Simulation summary

HSE06 hybrid DFT gives lithium metaarsenate (space group C2/c) a cell volume per atom of 12 A^3/atom. In experiments on it, the volume is 11.80 Å³/atom (diffraction).
r2SCAN meta-GGA gives half-Heusler MgCuSb (space group F-43m) a cell volume per atom of 20 A^3/atom. When it is measured, the volume is 19.55 Å³/atom (diffraction).
r2SCAN meta-GGA gives KCuTi2S4 (space group R-3m) a cell volume per atom of 18 A^3/atom.
DFT (PBE) predicts that Ni2In3 (space group P-3m1) has a cell volume per atom of 18 A^3/atom. In the lab, it shows a volume of 17.65 Å³/atom (diffraction).
r2SCAN+U predicts that Ca3CoMnO6 (space group C2/c) has a cell volume per atom of 12 A^3/atom. When Ca3CoMnO6 (R-3c) is measured, the volume is 11.58 Å³/atom (diffraction).
r2SCAN+U+rVV10 gives VTcBr2Cl4 (space group C2/m) a cell volume per atom of 25 A^3/atom.
DFT (PBE) gives BaCuSn (space group P4/nmm) a cell volume per atom of 29 A^3/atom.
r2SCAN meta-GGA gives Hg2NiWO6 (space group P1) a cell volume per atom of 15 A^3/atom.